First-principles data

| crystal | space group | case | functional | remark | result | experiment |
|---|---|---|---|---|---|---|
| CoAlSi | F-43m | - | LDA (VWN) | - | calculated bandgap 0.0 eV | - |
| Sb2SO6 | C2/c | ε_biax = -1.5% in the (010) plane | DFT (r2SCAN) | - | strain-induced change in total energy 1.073 meV/atom; avg. in-plane stress (+ = tension) -0.828 GPa | - |
| zinc blende ZnS | F-43m | - | DFT (PBEsol) | doubtful | orientation-averaged phonon thermal conductivity at 300 K 41.20 W/(m·K) | thermal conductivity 0.26 W/(cm K) (zincblende, 300 K) |
| NbRh3 | Pm-3m | under biaxial strain of +3% in the (110) plane, other dimensions fixed | r²SCAN+rVV10 | - | N(E) within ~0.2 eV of E_F 0.580 states/eV per atom; mean magnitude of the group velocity on the Fermi surface 5.071 10⁵ m/s | - |
| fluorite-type CoSi2 | Fm-3m | - | MACE-MPA-0 (machine-learned potential) | - | V/N 13 Å3/atom | volume 12.87 Å³/atom (diffraction) |
| Y3PdMg2 | P4/mmm | - | DFT (PBEsol) | - | N(E) within ~0.2 eV of E_F 0.834 states/eV per atom; G_H 24.65 GPa; isotropic Young's modulus in the Voigt–Reuss–Hill (VRH) scheme 64.31 GPa; C11 90.05 GPa; C12 47.41 GPa; C13 44.44 GPa | - |
| Ag3WO3F3 | R3 | - | Hartree-Fock | doubtful: it relaxed to a cell whose proportions differ from the given one's by over 8%; without LO-TO splitting | highest optical phonon frequency at Γ 1019 cm-1 | - |
| TaPTe | C2/m | - | hybrid DFT (HSE06) | - | N(E) within ~0.4 eV of E_F 0.319 states/eV per atom | - |
| CuHg2GaSe4 | I-4 | - | DFT (PBEsol) | - | C44 29.32 GPa; Poisson's ratio (Voigt–Reuss–Hill average) 0.346; polycrystalline longitudinal elastic wave velocity v_l 3.514 km s⁻¹; aggregate shear-wave velocity V_S 1.707 km s⁻¹; Debye temperature Θ_D from the average sound velocity 195.7 K | - |
| Lu2O2Te | P-3m1 | ε_biax = +0.5% in the (10-10) plane | DFT (PBEsol) | doubtful: the gap is so narrow that the bands may be crossed or inverted | calculated bandgap 0.1 eV | - |
| Ti3Co4Zn | R-3m | - | MACE-MPA-0 (machine-learned potential) | - | V/N 13 Å3/atom | - |
| Au2In2Te3Se | P1 | - | r²SCAN-L | - | energy of mixing ΔE_mix (reference states: AuInTe2 and AuInSe2, both in space group P1) 13.26 meV/atom | - |
| Mg4RhCu | I422 | +4.5% [110]/[001] shear strain | OFR2 | - | calculated bandgap 0.0 eV | - |
| Zr2AuZn | Pmmm | - | PET-OMat-S (machine-learned potential) | - | frequency of the lowest Γ-point optical mode (negative values denote imaginary frequencies) 93.27 cm-1 | - |
| LiNi2AsP | Cmcm | - | DFT (PBEsol) | - | compression modulus 110 GPa | - |
| LuBrI2 | P2_1/m | - | HSE06+D3(BJ) | without LO-TO splitting | highest optical phonon frequency at Γ 167 cm-1 | - |
| NaLi3TiS4 | P-43m | - | TASK | - | harmonic mean of the directional hole effective masses 1.957 m_0 | - |
| Cs2SrSn2SeS3 | Cm | - | PET-MAD-S 1.6 (machine-learned potential) | - | G_H 10.39 GPa; isotropic Young's modulus in the Voigt–Reuss–Hill (VRH) scheme 26.80 GPa; Γ-point frequency of the computational cell's topmost phonon branch 276.4 cm-1; energy of mixing ΔE_mix (reference states: Cs2SrSn2Se4 and Cs2SrSn2S4, both in space group C2/m) -1.089 meV/atom; Poisson's ratio (Voigt–Reuss–Hill average) 0.290; polycrystalline longitudinal elastic wave velocity v_l 2.879 km s⁻¹ | - |
| AlNbO4 | F-43m | - | BEEF-vdW | - | G_H 20.32 GPa; isotropic Young's modulus in the Voigt–Reuss–Hill (VRH) scheme 56.80 GPa; C11 109.5 GPa; C12 83.64 GPa; C44 27.50 GPa | - |
| Ba3Sr3As4P2 | P-62m | - | DFT (PBEsol) | doubtful: the gap is so narrow that the bands may be inverted | conduction-band effective mass 0.25 m_0 | - |
| ordered AuTe0.5S1.5 | Cc | - | DFT (r2SCAN) | - | harmonic mean of the directional hole effective masses 1.060 m_0; G_H 6.35 GPa; isotropic Young's modulus in the Voigt–Reuss–Hill (VRH) scheme 16.77 GPa; Poisson's ratio (Voigt–Reuss–Hill average) 0.320; polycrystalline longitudinal elastic wave velocity v_l 1.897 km s⁻¹ | - |
| Cu2CdSiSeSTe2 | P1 | - | MACE-MPA-0 (machine-learned potential) | - | compression modulus 50 GPa | - |
| ZrSe2 | P2_1/m | - | DFT (PBEsol) | - | unit-cell parameter a 5.340 Å; unit cell dimension b 3.879 Å; cell parameter along the c axis 6.856 Å; theoretical density 6.130 g cm⁻³; mean nearest-neighbour distance 2.684 Å; average distance from Zr to its 7 nearest neighbors 2.746 Å | ZrSe2 (hexagonal, P-3m1): density 5.48 g/cm³ |
| Cd4ZnSTe4 | R3m | - | Stillinger-Weber (force field) | - | C44 19.79 GPa; Poisson's ratio (Voigt–Reuss–Hill average) 0.297; polycrystalline longitudinal elastic wave velocity v_l 3.701 km s⁻¹; aggregate shear-wave velocity V_S 1.987 km s⁻¹; Debye temperature Θ_D from the average sound velocity 210.6 K | - |
| Ti2HgI2Br2 | C2/m | - | DFT (PBEsol) | - | enthalpy of formation -0.9 eV per atom | - |
| ordered PtI0.5Br1.5 | P1 | - | hybrid DFT (HSE06) | doubtful: it includes the strain energy of another functional's geometry | energy of mixing ΔE_mix (reference states: PtI2 and PtBr2, both in space group P21/c) 4.583 meV/atom | - |
| YFClI | R3m | - | rVV10 | - | G_H 15.78 GPa; isotropic Young's modulus in the Voigt–Reuss–Hill (VRH) scheme 40.98 GPa; C11 98.37 GPa; C12 46.48 GPa; C13 11.12 GPa | - |
| scheelite-type BaWO4 | - | - | PBE0+SOC | - | calculated bandgap 7.2 eV | - |
| alpha-AgAlO2 | - | pressure: 12 GPa | DFT (r2SCAN) | doubtful: the k-mesh, or the interpolation on it, may be too coarse | average linear CTE at 300 K 3.805 10⁻⁶/K; Grüneisen constant γ at 300 K 0.917 | - |
| Ga2AlN2As | Imm2 | - | DFT (r2SCAN) | - | V/N 14 Å3/atom | - |
| Cu2HgGeTe2SSe | Cm | - | PET-MAD-S 1.6 (machine-learned potential) | - | V/N 25 Å3/atom | - |
| Co4AsP3SeS3 | R3 | - | DFT (r2SCAN) | - | harmonic mean of the directional hole effective masses 0.491 m_0; Γ-point frequency of the computational cell's topmost phonon branch 453.0 cm-1; energy of mixing ΔE_mix (reference states: Co4P4SeS3 and Co4As4SeS3, both in space group R3) 17.05 meV/atom | - |